PBEsol predicts that Ga2Mn3VC2 [P3m1] has a single-crystal elastic constant C13 of 132.1 GPa, a single-crystal elastic constant C33 of 329.7 GPa, a single-crystal elastic constant C44 of 125.5 GPa, a maximum site-projected spin moment of 1.954 μ_B, a Hill-averaged Poisson ratio of 0.258 and a longitudinal wave speed c_L in a polycrystal of 6.870 km/s.
PBEsol gives Zn2Cd2SeTe3 [R3m] a single-crystal elastic constant C13 of 31.06 GPa, a single-crystal elastic constant C33 of 84.44 GPa, a single-crystal elastic constant C44 of 15.98 GPa, a Hill-averaged Poisson ratio of 0.328, a longitudinal wave speed c_L in a polycrystal of 3.550 km/s and a speed of sound (shear waves, polycrystal) of 1.797 km/s.
HSE06 gives AlFeCo2 [P4/mmm] a single-crystal elastic constant C13 of 94.22 GPa, a single-crystal elastic constant C33 of 250.3 GPa, a single-crystal elastic constant C44 of 154.1 GPa, a maximum site-projected spin moment of 3.193 μ_B, a Hill-averaged Poisson ratio of 0.187 and a longitudinal wave speed c_L in a polycrystal of 6.500 km/s. Measurements on CoFe0.5Al0.5 (Pm-3m) find an ordered moment of 2.68 μB (film, 10 nm, for Fe, 300 K, XMCD sum rules).
PBEsol predicts that TaLaCa2Se6 [R-3] has a single-crystal elastic constant C13 of 42.97 GPa, a single-crystal elastic constant C33 of 76.56 GPa, a single-crystal elastic constant C44 of 29.49 GPa, a Hill-averaged Poisson ratio of 0.313, a longitudinal wave speed c_L in a polycrystal of 4.048 km/s and a speed of sound (shear waves, polycrystal) of 2.113 km/s.
PBEsol predicts that ZrInNaF6 [P312] has a single-crystal elastic constant C13 of 15.38 GPa, a single-crystal elastic constant C33 of 20.66 GPa, a single-crystal elastic constant C44 of 8.32 GPa, a Hill-averaged Poisson ratio of 0.344, a longitudinal wave speed c_L in a polycrystal of 3.052 km/s and a speed of sound (shear waves, polycrystal) of 1.490 km/s.
PBEsol predicts that LaGaAl [P-6m2] has a single-crystal elastic constant C13 of 40.90 GPa, a single-crystal elastic constant C33 of 86.85 GPa, a single-crystal elastic constant C44 of 57.50 GPa, a ħω_p (directional average) of 3.703 eV, an ab-plane unscreened plasma frequency of 4.002 eV and a c-axis Drude plasma frequency of 3.018 eV.
PBEsol predicts that CdIn4P4Se [R3m] has a single-crystal elastic constant C13 of 38.05 GPa, a single-crystal elastic constant C33 of 116.3 GPa, a single-crystal elastic constant C44 of 23.87 GPa, a Hill-averaged Poisson ratio of 0.307, a longitudinal wave speed c_L in a polycrystal of 4.510 km/s and a speed of sound (shear waves, polycrystal) of 2.380 km/s.
PBEsol predicts that Na2KCsTe2 [P4mm] has a single-crystal elastic constant C13 of 13.56 GPa, a single-crystal elastic constant C33 of 24.43 GPa, a single-crystal elastic constant C44 of 6.40 GPa, a Hill-averaged Poisson ratio of 0.300, a longitudinal wave speed c_L in a polycrystal of 2.794 km/s and a speed of sound (shear waves, polycrystal) of 1.493 km/s.
PBEsol predicts that InCaP [P3m1] has a single-crystal elastic constant C13 of 26.79 GPa, a single-crystal elastic constant C33 of 62.26 GPa, a single-crystal elastic constant C44 of 27.25 GPa, a Hill-averaged Poisson ratio of 0.245, a longitudinal wave speed c_L in a polycrystal of 4.485 km/s and a speed of sound (shear waves, polycrystal) of 2.607 km/s.
PBEsol predicts that BiIn2AgI6 [R3] has a single-crystal elastic constant C13 of 17.98 GPa, a single-crystal elastic constant C33 of 23.65 GPa, a single-crystal elastic constant C44 of 5.56 GPa, a Hill-averaged Poisson ratio of 0.416, a longitudinal wave speed c_L in a polycrystal of 2.205 km/s and a speed of sound (shear waves, polycrystal) of 0.836 km/s.
PBEsol gives BeSrAsH [P3m1] a single-crystal elastic constant C13 of 28.87 GPa, a single-crystal elastic constant C33 of 96.86 GPa, a single-crystal elastic constant C44 of 54.96 GPa, a Hill-averaged Poisson ratio of 0.177, a longitudinal wave speed c_L in a polycrystal of 5.419 km/s and a speed of sound (shear waves, polycrystal) of 3.396 km/s.
PBEsol gives SnMgS2 [P3m1] a single-crystal elastic constant C13 of 37.49 GPa, a single-crystal elastic constant C33 of 76.43 GPa, a single-crystal elastic constant C44 of 14.31 GPa, a Hill-averaged Poisson ratio of 0.353, a longitudinal wave speed c_L in a polycrystal of 4.532 km/s and a speed of sound (shear waves, polycrystal) of 2.159 km/s.
PBEsol gives Mn2BaNAs [I4mm] a single-crystal elastic constant C13 of 56.09 GPa, a single-crystal elastic constant C33 of 143.1 GPa, a single-crystal elastic constant C44 of 24.04 GPa, a maximum site-projected spin moment of 1.284 μ_B, a Hill-averaged Poisson ratio of 0.315 and a longitudinal wave speed c_L in a polycrystal of 4.730 km/s.
PBEsol gives TiBaN2 [I-42d] a single-crystal elastic constant C13 of 81.49 GPa, a single-crystal elastic constant C33 of 100.7 GPa, a single-crystal elastic constant C44 of 35.36 GPa, a Hill-averaged Poisson ratio of 0.350, a longitudinal wave speed c_L in a polycrystal of 5.256 km/s and a speed of sound (shear waves, polycrystal) of 2.526 km/s.
PBEsol gives ZnK2SiS4 [I-4] a single-crystal elastic constant C13 of 25.01 GPa, a single-crystal elastic constant C33 of 30.43 GPa, a single-crystal elastic constant C44 of 17.97 GPa, a Hill-averaged Poisson ratio of 0.319, a longitudinal wave speed c_L in a polycrystal of 4.469 km/s and a speed of sound (shear waves, polycrystal) of 2.306 km/s.
PBEsol predicts that MgCdZn4O6 [P3m1] has a single-crystal elastic constant C13 of 100.6 GPa, a single-crystal elastic constant C33 of 201.6 GPa, a single-crystal elastic constant C44 of 27.62 GPa, a Hill-averaged Poisson ratio of 0.379, a longitudinal wave speed c_L in a polycrystal of 5.657 km/s and a speed of sound (shear waves, polycrystal) of 2.494 km/s.
PBEsol predicts that Ga2SiTe [I-42d] has a single-crystal elastic constant C13 of 40.25 GPa, a single-crystal elastic constant C33 of 88.97 GPa, a single-crystal elastic constant C44 of 40.55 GPa, a Hill-averaged Poisson ratio of 0.258, a longitudinal wave speed c_L in a polycrystal of 4.540 km/s and a speed of sound (shear waves, polycrystal) of 2.594 km/s.
r2SCAN gives InWHf2 [P4/mmm] a single-crystal elastic constant C13 of 107.2 GPa, a single-crystal elastic constant C33 of 173.9 GPa, a single-crystal elastic constant C44 of 81.65 GPa, a Hill-averaged Poisson ratio of 0.293, a longitudinal wave speed c_L in a polycrystal of 4.116 km/s and a speed of sound (shear waves, polycrystal) of 2.227 km/s.
PBEsol predicts that Ni2Pt7 [P-31m] has a single-crystal elastic constant C13 of 192.9 GPa, a single-crystal elastic constant C33 of 407.6 GPa, a single-crystal elastic constant C44 of 78.45 GPa, a maximum site-projected spin moment of 0.873 μ_B, a Hill-averaged Poisson ratio of 0.348 and a longitudinal wave speed c_L in a polycrystal of 4.505 km/s.
PBEsol gives Mg2Zn5STe6 [R3m] a single-crystal elastic constant C13 of 29.32 GPa, a single-crystal elastic constant C33 of 89.38 GPa, a single-crystal elastic constant C44 of 13.70 GPa, a Hill-averaged Poisson ratio of 0.329, a longitudinal wave speed c_L in a polycrystal of 3.786 km/s and a speed of sound (shear waves, polycrystal) of 1.910 km/s.
PBEsol gives Al3In2P2As3 [R3m] a single-crystal elastic constant C13 of 38.39 GPa, a single-crystal elastic constant C33 of 135.2 GPa, a single-crystal elastic constant C44 of 31.06 GPa, a Hill-averaged Poisson ratio of 0.281, an empirical Vickers hardness estimate of 5.384 GPa and a longitudinal wave speed c_L in a polycrystal of 5.313 km/s.
PBEsol predicts that GaZr2N [R3m] has a single-crystal elastic constant C13 of 97.56 GPa, a single-crystal elastic constant C33 of 261.5 GPa, a single-crystal elastic constant C44 of 99.41 GPa, a ħω_p (directional average) of 3.819 eV, an ab-plane unscreened plasma frequency of 4.174 eV and a c-axis Drude plasma frequency of 2.985 eV.
optB88-vdW predicts that Rh2Zr2AsP [P-4m2] has a single-crystal elastic constant C13 of 124.7 GPa, a single-crystal elastic constant C33 of 207.7 GPa, a single-crystal elastic constant C44 of 66.00 GPa, a Hill-averaged Poisson ratio of 0.339, a longitudinal wave speed c_L in a polycrystal of 5.533 km/s and a speed of sound (shear waves, polycrystal) of 2.731 km/s.
PBEsol gives Pt2Ta [I4/mmm] a single-crystal elastic constant C13 of 190.2 GPa, a single-crystal elastic constant C33 of 497.6 GPa, a single-crystal elastic constant C44 of 103.5 GPa, a ħω_p (directional average) of 4.594 eV, an ab-plane unscreened plasma frequency of 4.727 eV and a c-axis Drude plasma frequency of 4.316 eV.